When a (110) slab of iron tetranitride (space group P-1, triclinic) (3.6 Å thick film) is calculated with HSE06 hybrid DFT, the electron affinity is 4.11 eV.
We ran r2SCAN+SOC on the (100) surface of Ba2SnBi2 (space group P4/mbm) (21.0 Å film) (remark: doubtful: it includes the strain energy of another functional's geometry) and found that its γ_surf is 0.26 J/m^2.
We ran PET-OMat-S (machine-learned potential) on HfPdNiAl (space group P63mc) (remark: without LO-TO splitting) and found that its maximum zone-center phonon frequency (no LO-TO splitting) is 327 1/cm.
When Zr6C2N3O (space group C2/m, monoclinic) is calculated with HISS, the average volume per atom is 12.2 Å3/atom.
We ran HSE06 hybrid DFT on a (10-10) slab of strontium calcium germanide SrCaGe (space group P-62m, hexagonal) (6.9 Å thick film) (remark: doubtful) and found that its E_vac − EF is 2.57 eV.
When the hafnium nitride Hf5N4 (space group I4/m, tetragonal) is calculated with r2SCAN meta-GGA, the lattice constant a is 7.110 Å, the c-axis length is 4.574 Å, the ρ is 13.62 g cm⁻³, the ⟨dNN⟩ is 2.204 Å and the closest atom–atom distance is 2.196 Å.
We ran DFT (PBEsol) on a neutral B interstitial in NiCu2 (space group P-3m1) (27-atom cell, Cu-rich) and found that its formation energy is 0.61 eV.
When a neutral titanium-on-zirconium antisite defect in zirconium titanium selenide ZrTiSe4 (space group C2/m, monoclinic) (supercell size: 36 atoms) is calculated with DFT-LDA, the average DOS within approximately ±0.4 eV of the Fermi level is 0.315 states/eV per atom.
When a gallium-for-tin substitution (next to 2 Ag and 5 Au) in Au7AgIn6Sn2 intermetallic (space group Pmm2, orthorhombic) (site fraction 1/4) is calculated with r2SCAN meta-GGA, the substitutional energy is -0.05 eV.
We ran MACE-MPA-0 (machine-learned potential) on Mg5Pd4Ni (space group P4/mmm) (remark: doubtful: it relaxed to a cell whose proportions differ from the given one's by over 8%) and found that its average volume per atom is 15.7 Å3/atom.
When ScZr2Fe intermetallic (space group Pnma, orthorhombic) is calculated with r2SCAN meta-GGA, the computed energy gap is 0.00 eV.
When Z-phase CrNbN is calculated with PET-OMat-S (machine-learned potential), the average volume per atom is 11.4 Å3/atom. In experiments on it, the volume is 11.36 Å³/atom (diffraction).
When a neutral rhodium-on-gold antisite defect (14-fold site) in Ca4RhAu3 intermetallic (space group R-3m, rhombohedral) (32-atom cell, chemical potentials of the pure elements) is calculated with r2SCAN+SOC (remark: doubtful), the formation energy is 0.91 eV.
When a (100) slab of LiCaBi intermetallic (space group Pnma, orthorhombic) (15.4 Å thick film) is calculated with rMS-RPBEl (remark: doubtful: it includes the strain energy of another functional's geometry), the γ_surf is 0.80 J/m^2.
We ran r2SCAN meta-GGA on a neutral Ba vacancy in BaMg5Ga2 (space group Immm) (32-atom cell, from the pure elements) and found that its formation energy is 3.13 eV.
We ran HSEsol on a boron-for-carbon substitution in cobalt gallium carbide Co3GaC (space group Pm-3m, cubic) (site fraction 1/7) and found that its average DOS within approximately ±0.4 eV of the Fermi level is 0.364 states/eV per atom.